Calculated properties

- vacancy-ordered double perovskite cesium tellurium bromide [No. 225]: r2SCAN0 E<sub>form</sub> -1.25 eV/atom
- half-Heusler CdLiP [No. 216]: r2SCAN0 computed minimum direct band gap 2.32 eV; vs lab value: band gap = 1.3 eV (half-Heusler)
- low-temperature germanium disulfide [No. 43]: PBE+D3 computed energy gap 2.25 eV; vs lab value: GeS2 (phase not stated): band gap = 3.4 eV
- orthorhombic palladium diselenide [No. 61], geometry optimized with r2SCAN: LC-ωPBE computed energy gap 5.54 eV; vs lab value: band gap = 0.5 eV (layered pentagonal, optical transmission and reflection)
- tetragonal As<sub>2</sub>Na<sub>2</sub>OTi<sub>2</sub> [No. 139]: B3LYP (remark: in its own antiferromagnetic order) net magnetic moment μ 0.00 μB/atom
- hexagonal Ga<sub>3</sub>Ge<sub>2</sub>O<sub>10</sub>Pr<sub>3</sub>S<sub>3</sub> [No. 190]: AM05 unit cell dimension a 10.086 Å, c 7.376 Å
- L12 NbRh<sub>3</sub>: PBE unit cell dimension a 3.892 Å; vs lab value: a = 3.857 Å (diffraction)
- alpha-titanium silicon carbide: rVV10 longitudinal sound speed 9.01 km/s, shear sound velocity 5.53 km/s, Debye temperature T<sub>D</sub> 788 K; vs lab value: longitudinal speed of sound = 9.142 km/s (polycrystal, ultrasonic pulse-echo), transverse speed of sound = 5.613 km/s (polycrystal, ultrasonic pulse-echo), Debye temperature = 784 K (polycrystal, from elastic constants, ultrasonic pulse-echo)
- anatase TiO2 [I41/amd]: r2SCAN (remark: without LO-TO splitting) highest optical phonon frequency at Γ 631 cm⁻¹; vs lab value: highest zone-centre phonon = 639 cm⁻¹ (anatase, powder, Raman)
- NaCl-type ytterbium telluride: PBE (remark: the same as its TO mode, since it is a metal in this method) ω<sub>LO</sub>(Γ) 111 cm⁻¹; vs lab value: zone-centre LO phonon = 145 cm⁻¹ (IR)
- Ir2S3 [Pbcn]: MACE-MPA-0 (a learned potential that was trained on PBE), at its own relaxed structure and not DFT's E<sub>form</sub> -0.29 eV/atom; vs lab value: formation enthalpy = -234 kJ/mol
- tetragonal InPS<sub>4</sub> [No. 82]: vdW-DF3-opt2 E<sub>form</sub> -0.39 eV/atom
- B1 sodium iodide: r2SCAN (remark: of the electrons alone, at long wavelengths) index of refraction 1.78, n<sub>max</sub> − n<sub>min</sub> 0.000; vs lab value: refractive index = 1.775 (Tl-activated)
- tetragonal P<sub>2</sub>S<sub>8</sub>Zn<sub>3</sub> [No. 118]: optB88-vdW unit cell dimension a 7.793 Å, c 9.209 Å; vs lab value: a = 7.823, c = 9.053 Å (diffraction)
- Cs2ZnGe3S8 [P21/c], on the r2SCAN+rVV10 structure: G₀W₀@r2SCAN (remark: it relaxed far from the starting structure) computed minimum direct band gap 4.01 eV
- orthorhombic C<sub>2</sub>CoLu [No. 38]: PBEsol net magnetic moment μ 0.00 μB/atom
- orthorhombic LuNiSi<sub>3</sub> [No. 65]: r2SCAN+D4 unit cell dimension a 3.865 Å, b lattice parameter 20.701 Å, c 3.867 Å
- rock-salt RbI [Fm-3m]: vdW-DF-cx G (polycrystalline average) 5.23 GPa, E<sub>iso</sub> 13.4 GPa, polycrystalline Poisson's ratio ν 0.284, elastic stiffness constant C<sub>11</sub> 27.8 GPa, elastic stiffness constant C<sub>12</sub> 1.7 GPa, elastic stiffness constant C<sub>13</sub> 1.7 GPa; vs lab value: shear modulus = 5.02 GPa (rock salt, 300 K, Hill average of measured single-crystal constants, ultrasonic pulse), Young's modulus = 13 GPa (polycrystal, 298 K), Poisson's ratio = 0.303 (isotropic average of measured elastic constants), C11 = 25.73 GPa (300 K), C12 = 3.75 GPa (rock salt, single crystal)
- monoclinic AlLiO<sub>6</sub>Si<sub>2</sub> [No. 15]: r2SCAN0 unit cell dimension a 9.439 Å, b lattice parameter 8.336 Å, c 5.192 Å, beta 110.42 degrees; vs lab value: a = 9.465, b = 8.393, c = 5.219 Å (single crystal, single-crystal XRD at ambient pressure, on the paper's own axes)
- beta-NaFeO2-type zinc germanium nitride, geometry optimized with r2SCAN: DD-RSH-CAM with spin-orbit coupling computed minimum direct band gap 3.75 eV; vs lab value: band gap = 3.2 eV (powder, diffuse reflectance at room temperature)
- pyrite-type osmium diselenide: AM05 volume per atom 17.4 Å3/atom; vs lab value: volume = 17.52 Å³/atom (diffraction)
- cubic SiB<sub>6</sub> (silicon hexaboride) [No. 221]: r2SCAN+D3 (remark: D3 may have made this false) computed minimum direct band gap 0.79 eV; vs lab value: SiB6 (Pnnm): band gap = 0.5 eV (approximate)
- orthorhombic Ba<sub>4</sub>O<sub>10</sub>Ru<sub>3</sub> [No. 64]: LAK unit cell dimension a 5.890 Å, b lattice parameter 13.347 Å, c 13.340 Å; vs lab value: a = 5.776, b = 13.271, c = 13.083 Å (single crystal, 295 K, single-crystal X-ray diffraction, on the paper's own axes)
- B2 HfRu [Pm-3m]: AM05 net magnetic moment μ 0.00 μB/atom